{"compound": "cadmium tin diarsenide", "space_group": "P4̄m2", "system": "Vac_Sn (q = 0), 32-atom supercell, elemental reference states", "method": "PET-OMat-S (machine-learned potential)", "formation energy E_f [eV]": 3.03}
{"compound": "olivine-type cobalt(III) phosphate", "method": "PBEsol", "remark": "not the ground state; doubtful: the moment doesn't fit the electron count, so bands are partly filled on this k-mesh", "largest atomic spin magnetic moment [μB]": 2.862, "experimental value": "ordered moment 3.1 μB (for Co, neutron powder diffraction)"}
{"compound": "Sr₂Cu₆As₅", "space_group": "I4/mmm", "system": "Cu_As (q = 0) (site 2 of 3), 26-atom supercell, elemental reference states", "method": "HSE06", "remark": "doubtful: it includes the strain energy of another functional's geometry", "formation energy E_f [eV]": 1.03}
{"compound": "manganese metal(111) surface", "space_group": "Pm3̄n", "system": "5.4 Å slab", "method": "PBEsol", "remark": "doubtful", "mean nearest-neighbor separation [angstrom]": 2.310, "film thickness (nucleus to nucleus) [angstrom]": 5.169, "shortest interatomic contact [angstrom]": 2.275}
{"compound": "HfMn₄In", "space_group": "F4̄3m", "system": "Ti_Hf, substituted fraction x = 1/4", "method": "r²SCAN", "remark": "doubtful", "lattice parameter a [angstrom]": 7.405, "doped-site bond distance d_avg, averaged over the 16 nearest neighbours [angstrom]": 3.090, "relative change in mean atomic volume [%]": -0.411}
{"compound": "NbTi₃O₈", "space_group": "Cm", "system": "Vac_O (q = 0) (site 3 of 8), 36-atom supercell, elemental reference states", "method": "MACE-MPA-0 (machine-learned potential)", "formation energy E_f [eV]": 5.44}
{"compound": "NbSiSe", "space_group": "P4/nmm", "system": "Vac_Se (q = 0), 48-atom supercell, elemental reference states", "method": "HSE06+D3(BJ)", "remark": "doubtful: it includes the strain energy of another functional's geometry", "formation energy E_f [eV]": 3.69}
{"compound": "ZrNbO₄", "space_group": "C2/m", "method": "HSE06", "theoretical bandgap energy [eV]": 1.11}
{"compound": "Ni2CuAl2", "space_group": "P3m1", "system": "(11-20) surface, 4.0 Å film", "method": "vdW-DF2", "remark": "doubtful: it includes the strain energy of another functional's geometry", "surface energy γ [J/m2]": 1.30}
{"compound": "VRh₆Al", "space_group": "P4/mmm", "system": "Au_Rh (site 2 of 2), substituted fraction x = 1/24", "method": "HSE06", "substitution energy E_sub [eV]": 0.69}
{"compound": "BaAu₂AgGa(100) surface", "space_group": "I4̄m2", "system": "6.7 Å slab", "method": "r2SCAN+SOC", "remark": "doubtful: it includes the strain energy of another functional's geometry", "surface energy γ [J/m2]": 0.76}
{"compound": "LaGa3", "space_group": "C2/m", "system": "(001) surface, 13.9 Å film", "method": "r2SCAN+D4", "theoretical bandgap energy [eV]": 0.00}
{"compound": "RbAu₃Si(112̄0) surface", "space_group": "R3m", "system": "13.6 Å slab", "method": "LDA", "remark": "doubtful: it includes the strain energy of another functional's geometry", "surface energy γ [J/m2]": 0.73}
{"compound": "La₇Bi₃N₂(010) surface", "space_group": "Cmmm", "system": "12.7 Å slab", "method": "r²SCAN", "surface energy γ [J/m2]": 0.25}
{"compound": "Fe₂Ni₅(100) surface", "space_group": "C2/c", "system": "10.9 Å slab", "method": "r²SCAN", "work function φ [eV]": 4.20}
{"compound": "stannite Cu2HgSnSe4", "space_group": "I-42m", "system": "Cl substituting for Se, 1 in 16", "method": "PBE0", "theoretical largest eigenvalue gap in the neighborhood of the Fermi level [eV]": 0.786, "theoretical ε(lowest unoccupied) − ε(highest occupied) [eV]": 0.786, "M_tot per cell [μB]": 1, "largest atomic spin magnetic moment [μB]": 0.186, "experimental value": "undoped Cu2HgSnSe4 (stannite, I-42m): band gap 0.17 eV (300 K, direct)"}